DFT results

DFT (PBEsol) predicts that Ru2Ni2Cu in I4/mmm has a volume of 11.8 Å^3/atom.

vdW-DF-C09 predicts that RbTcF6 in R-3m has a volume of 15.5 Å^3/atom.

rev-vdW-DF2 predicts that LiRhS2 in P-3m1 has a volume of 15.6 Å^3/atom.

r2SCAN meta-GGA gives FeCu2Co2Pt4 in Cm a volume of 13.4 Å^3/atom.

PET-MAD-S 1.6 (machine-learned potential) predicts that Cu3AuIn8 in P422 has a volume of 20.1 Å^3/atom.

r2SCAN meta-GGA gives GeScGaTe4 in I-4 a volume of 35.3 Å^3/atom.

BEEF-vdW predicts that Cu2SnTe3 in Cm has a volume of 30.5 Å^3/atom.

DFT (PBEsol) predicts that Au3Ag2Sn3 in P63/mcm has a volume of 20.8 Å^3/atom.

HSE06 hybrid DFT gives SrMgO2 in P3121 a volume of 15.3 Å^3/atom.

SevenNet-l3i5 (machine-learned potential) predicts that TaCo2Al in Fm-3m has a volume of 13.2 Å^3/atom.

HSE06 hybrid DFT gives Sr2TaNO3 in Cmcm a volume of 14.7 Å^3/atom.

DFT (PBEsol) gives Ta2Nb2Cr3 in P3m1 a volume of 15.1 Å^3/atom.

r2SCAN meta-GGA predicts that SrY2Ni4Ga2 in C2/m has a volume of 18.5 Å^3/atom.

DFT (PBEsol) gives YCu2AlGa in Fmm2 a volume of 16.8 Å^3/atom.

Experimentally, UPS (P4/nmm) has a volume of 19.34 Å³/atom (diffraction). MACE-MPA-0 (machine-learned potential) gives UPS in P4/nmm a volume of 18.5 Å^3/atom.

MACE-MPA-0 (machine-learned potential) gives Pd8AuSn2 in Immm a volume of 17.1 Å^3/atom.